{"formula": "InFeMo", "sg": "#107", "xc": "PET-OMat-S (machine-learned potential)", "volume [Å³ per atom]": 16.0}
{"formula": "PbGe₂S₃", "sg": "#71", "xc": "r2SCAN", "formation energy [eV per atom]": -0.28}
{"formula": "AlN", "sg": "#216", "measured": "AlN (F-43m): smallest direct gap = 5.93 eV (film, spectroscopic ellipsometry)", "xc": "GW (G₀W₀@PBE)", "calculated smallest direct gap [eV]": 5.424}
{"formula": "HgCd₂SeTe₂", "sg": "#119", "xc": "PBEsol+D3", "lowest optical phonon at the zone centre (negative if imaginary) [cm⁻¹]": 19.07}
{"formula": "spinel Ti₂MgO₄", "xc": "r2SCAN", "volume [Å³ per atom]": 10.8}
{"formula": "cubic LaAlO3", "sg": "Pm-3m", "case": "-1% biaxial strain in the (001) plane", "measured": "unstrained LaAlO3 (amorphous): band gap = 5.6 eV", "xc": "HSE06@PBE", "calculated band gap [eV]": 4.92}
{"formula": "Ni₅Fe₂", "sg": "#166", "xc": "PBEsol", "volume [Å³ per atom]": 10.6}
{"formula": "SrMn7O12", "sg": "Im-3", "xc": "r2SCAN", "largest spin moment on one atom [μB]": 3.890}